DFT results

With r²SCAN+rVV10 and r²SCAN, we obtain for Ba2(H2PO3)2(C2O4) (C2/c) an electron polaron coupling constant α of 7.58, a Fröhlich coupling constant α for holes of 10.9 and an averaged LO-phonon energy E_LO of 46 meV.
Calculations on electrons as charge carriers in CaRh2O4 (Fd-3m, No. 227) with HSE06+SOC yield a Seebeck coefficient S at T = 600 K and doping concentration 1e+18 cm⁻³ of -723 μV/K, a Seebeck coefficient S at T = 600 K and doping concentration 1e+19 cm⁻³ of -525 μV/K, a Seebeck coefficient S at T = 600 K and doping concentration 1e+20 cm⁻³ of -328 μV/K and a Seebeck coefficient S at T = 600 K and doping concentration 1e+21 cm⁻³ of -147 μV/K.
With HSE06+SOC, we obtain for electrons as charge carriers in AgGa(SO4)2 (C2/m, No. 12) a Seebeck coefficient S at T = 600 K and doping concentration 1e+18 cm⁻³ of -490 μV/K, a Seebeck coefficient S at T = 600 K and doping concentration 1e+19 cm⁻³ of -295 μV/K and a Seebeck coefficient S at T = 600 K and doping concentration 1e+20 cm⁻³ of -122 μV/K.
Calculations on AuPS4 (P-1) with r²SCAN+SOC (remark: The undoped crystal's own electrons and holes change the coefficient by 10 μV/K or more up to 10¹⁸ per cm³ at 900 K, and the second set's often at heavier doping and lower temperature too. Those values hang on the gap, and on giving electrons and holes the same relaxation time. r2SCAN usually makes a gap too narrow. HSE06 gives these bands a gap of 1.90 eV) yield an undoped Seebeck coefficient at 600 K in the density-of-states scattering model of -61 μV/K and an undoped Seebeck coefficient at 900 K in the density-of-states scattering model of 54 μV/K.
With DFT (r2SCAN), we obtain for CoCrS3 (P21/m, No. 11) (calculated at 600 K) a median v_g (heat carriers, highest-κ direction) of 2.5 km s⁻¹ and a median τ_ph (heat carriers, highest-κ direction) of 4.2 ps.
Calculations on hexagonal perovskite Ba5Nb4O15 (calculated at 600 K) with DFT (r2SCAN) yield a κ_lat (a axis) of 1.9 W m⁻¹ K⁻¹, a LTC along the b-axis of 1.9 W m⁻¹ K⁻¹ and a lattice part of the thermal conductivity along c of 1.4 W m⁻¹ K⁻¹.
Calculations on YSc3O6 (P21/m, No. 11) with DFT (r2SCAN) yield an rms vibrational amplitude of yttrium along a single axis at T = 298 K of 0.061 angstrom, an rms vibrational amplitude of scandium along a single axis at T = 298 K of 0.063 angstrom and an rms vibrational amplitude of oxygen along a single axis at T = 298 K of 0.070 angstrom.
With r²SCAN+U and HSE06, we obtain for Bi12FeO20 (I222, No. 23) an elastic constant C11 of 116 GPa, an elastic constant C12 of 26.7 GPa, an elastic constant C13 of 30.6 GPa, an elastic constant C22 of 131 GPa, an elastic constant C23 of 28.8 GPa and an elastic constant C33 of 127 GPa.
Calculations on FeZr6Cl14 (Cmce, No. 64) (calculated at 300 K) with r²SCAN+rVV10 yield a 50% thermal conductivity accumulation frequency at 100 nm grain size of 31 cm-1 and a 90% thermal conductivity accumulation frequency at 100 nm grain size of 147 cm-1.
Calculations on LiTiO(PO4) (Pnma) with DFT (r2SCAN) yield a mean atomic volume of 10.7 Å3/atom. Experiment gives it a volume of 10.67 Å³/atom (diffraction).
With r²SCAN+SOC, we obtain for electrons as charge carriers in Ba2TiS4 (Pnma, No. 62) a peak τ-scaled power factor σS²/τ at 300 K under the constraint abs(S) ≥ 100 μV K⁻¹ of 4.2 ×10¹⁰ W/(m K² s).
Calculations on inverse trirutile Cr2WO6 (P42/mnm) (at 300 K) with r²SCAN+U yield a median phonon mean free path for heat conduction of 160 nm, a median heat-carrier speed of 3.8 km s⁻¹ and a median heat-carrier lifetime of 32 ps.
Calculations on electrons as charge carriers in Zr3Pd4Bi2Sb2 (I-42m, No. 121) with HSE06+SOC yield a peak τ-scaled power factor σS²/τ at 300 K under the constraint abs(S) ≥ 100 μV K⁻¹ of 12 ×10¹⁰ W/(m K² s).
With r²SCAN+SOC, we obtain for electrons as charge carriers in ZnMoN2 (P63mc, No. 186) (remark: The undoped crystal's own electrons and holes change the coefficient by 10 μV/K or more up to 10¹⁹ per cm³ at 300 K, up to 10²⁰ at 600 K and up to 10²⁰ at 900 K, and the second set's often at heavier doping and lower temperature too. Those values hang on the gap, and on giving electrons and holes the same relaxation time. r2SCAN usually makes a gap too narrow. HSE06 gives these bands a gap of 0.53 eV) a Seebeck coefficient S at T = 300 K and doping concentration 1e+18 cm⁻³ of -115 μV/K, a Seebeck coefficient S at T = 300 K and doping concentration 1e+19 cm⁻³ of -227 μV/K, a Seebeck coefficient S at T = 300 K and doping concentration 1e+20 cm⁻³ of -163 μV/K and a Seebeck coefficient S at T = 300 K and doping concentration 1e+21 cm⁻³ of -52 μV/K.
With r²SCAN and r²SCAN+rVV10, we obtain for ScAlTe3 (Ama2) a static dielectric constant ε_0 of 11.9.
With r²SCAN+rVV10, we obtain for ordered MgTe0.8S0.2 (I-4m2, No. 119) an energy above the convex hull of 38 meV atom⁻¹, a cohesive energy per atom of 3.34 eV/atom, a density of 3.57 g/cm^3 and a heat of formation with spin-orbit effects included of -1.118 eV/atom.